Computed values

Crystal; Space group; System; Theory; Remark; Volume per atom [Å³/atom]; measured
HgV2P4O14; P-1; -2% biaxial strain in the (010) plane; AM05; doubtful; 11.8; unstrained HgV2P4O14 (P-1): volume 12.29 Å³/atom (diffraction)
InGaPAs; P3m1; at 4 GPa; PET-OMAD-S (machine-learned potential); -; 22.7; -
MgZnO₂; P4̄m2; -1.2% biaxial strain parallel to (001); DFT (PBE); -; 12.2; -
K₂CoI₄; P2₁/m; +0.8% biaxial strain parallel to (001); DFT (PBEsol); -; 39.4; -
La2ZnSiO6; P4/mmm; -; DFT (PBEsol); -; 11.2; -
CrAl₃; Pm3̄m; -; DFT (PBE); -; 14.8; -
TaW₆; Fmmm; -1% biaxial strain parallel to (010); DFT (PBE); -; 16.2; -
Hf₂Mn₃Ni; P6₃/mmc; -; DFT (PBE); -; 13.9; -
SiO₂; I4/mmm; -; non-SCC DFTB (tight binding); -; 16.7; SiO2 (P3121): volume 12.62 Å³/atom (diffraction)
IrRu2Co; P-6m2; -; DFT (PBEsol); -; 12.9; -
CoNi3Si8; Cmmm; -2% uniaxial strain along [001]; CHGNet 0.3.0 (machine-learned potential); -; 13.1; -
Pr₂CoTiO₆; Fm3̄m; -; PET-OMat-S (machine-learned potential); -; 12.0; -
CaC2-type BaO₂; -; +1.5% uniaxial strain parallel to [110]; PET-OMat-S (machine-learned potential); -; 17.4; unstrained BaO2 (I4/mmm): volume 16.33 Å³/atom (diffraction)
SnSi₃O₈; C2; -; SevenNet-0 (machine-learned potential); -; 16.5; -
HfZr; P-6m2; at 4.5 GPa; DFT (r2SCAN); -; 22.0; -
SnSi₂O₆; C222; at 2 GPa; DFT (PBEsol); -; 15.9; -
Co₂C; Pnnm; +2.4% biaxial strain parallel to (001); DFT (PBE); -; 9.4; unstrained Co2C (Pnnm): volume 9.38 Å³/atom (diffraction)
PbS; P6₃mc; -; rev-vdW-DF2; -; 27.0; PbS (Fm-3m): volume 25.91 Å³/atom (150 K, diffraction)
TaTiRu2; P4/mmm; -1.5% biaxial strain in the (100) plane; DFT (PBEsol); -; 14.6; -
InGaNAs; R3m; at 2 GPa; DFT (PBE); -; 19.2; -
LiIn; P4/mmm; -; revPBE; -; 20.5; LiIn (Fd-3m): volume 19.53 Å³/atom (diffraction)
Ga₃Al₃NAs₅; Pm; -; GFN1-xTB (tight binding); -; 20.6; -
PbGe₄Si₇; Cm; -; DFT (LDA); -; 21.4; -
Hf₃Al₃C₅; P6₃/mmc; -; PET-OMat-S (machine-learned potential); -; 12.0; -